Compound, Space group, System, Functional, Remark, Result, observed
rhombohedral Ca₃InFeO₆, No. 167, -, PBE+U, -, net magnetization 0.00 μB/atom, -
HfZrN2Br2, -, sheet, PBEsol, -, electron affinity (EA) 4.34 eV, -
orthorhombic FeIrP, No. 38, -, PBE, -, net magnetization 0.69 μB/atom, -
orthorhombic PtAgRhAl, No. 47, -, PET-OMat-S (machine-learned potential), without LO-TO splitting, highest Γ-point phonon frequency 236 cm-1, -
Na2LiCo3O6, C2/m, -3% biaxial strain in the (001) plane, PET-OMat-S (machine-learned potential), -, V/N 8.9 A^3/atom, -
tetragonal ordered Hf₀.₅Ti₀.₅O₂, No. 113, uniaxial strain ε = +1% along [100], r2SCAN, -, calculated VBM–CBM gap 2.66 eV, "Hf0.5Ti0.5O2 (orthorhombic, Pbcn): optical gap 3.42 eV (film, annealed, indirect allowed transition, XPS Hf:Ti 0.38:0.62, optical absorption)"
trigonal Mg₆S₃Te₂Se, No. 157, -, HSE06@PBE, -, calculated VBM–CBM gap 2.73 eV, -
cubic ordered BaHf₀.₅Zr₀.₅O₃, No. 225, (001)-plane biaxial strain: +1%, PET-OMat-S (machine-learned potential), -, V/N 15.2 A^3/atom, -
tetragonal ordered Rb₀.₆Na₀.₄Br, No. 139, (001)-plane biaxial strain: +4.5%, PBE, -, strain along the (001) plane normal -1.512 %, -
CuAu-type In₀.₅Ga₀.₅P, -, -, PBEsol, -, calculated min. direct gap 0.905 eV, "In0.5Ga0.5P (alloy, F-43m): band gap 1.9 eV (298 K, direct, random alloy (disordered Ga/In))"
WMoS2Te2, P-6m2, +0.75% shear strain between [11-20] and [0001], MACE-MPA-0+D3(BJ) (machine-learned potential), without LO-TO splitting, highest Γ-point phonon frequency 404 cm-1, -
orthorhombic In₃As₂Sb, No. 44, -, optB88-vdW, -, E_f -0.16 eV per atom, -
monoclinic NaNiMo₂O₈, No. 13, -, PBE+U, -, net magnetization 0.08 μB/atom, -
tetragonal ScGeSbTe₄, No. 119, -, PBE, -, V/N 31.4 A^3/atom, -
orthorhombic Hf₄W₃, No. 44, -, PBE, -, E_f 0.32 eV per atom, -
AlB2N3, Cmc21, -, LDA, -, calculated min. direct gap 4.645 eV, -
tetragonal MnZn₃, No. 123, -, vdW-DF2, -, net magnetization 0.00 μB/atom, -
tetragonal lead titanium oxide, No. 99, (110)-plane biaxial strain: -2%, MACE-MPA-0 (machine-learned potential), -, V/N 14.0 A^3/atom, "unstrained PbTiO3 (P4mm): volume 12.66 Å³/atom (90 K, diffraction)"
rhombohedral LiInNCl, No. 160, -, PBE, -, calculated VBM–CBM gap 1.08 eV, -
MgZn2SeTe2, Cm, -, r2SCAN, -, E_f -0.80 eV per atom, -
orthorhombic Ta₅Nb, No. 47, with the lattice vectors of Zr₅Nb, PBE, -, "mean nearest-neighbor separation 3.062 angstrom; ⟨dNN⟩ (Ta site, 12-fold coordination) 3.152 angstrom", -
tetragonal SnSrHf₂O₆, No. 123, -, revPBE, doubtful, me* 0.86 m_e, -
tetragonal Pb₃ZrTi₂O₉, No. 123, -, PBE, -, harmonic average of the effective mass of holes over crystal directions 0.422 m_e, -
rhombohedral SnGeSi₁₂, No. 160, -, r2SCAN, -, V/N 21.2 A^3/atom, -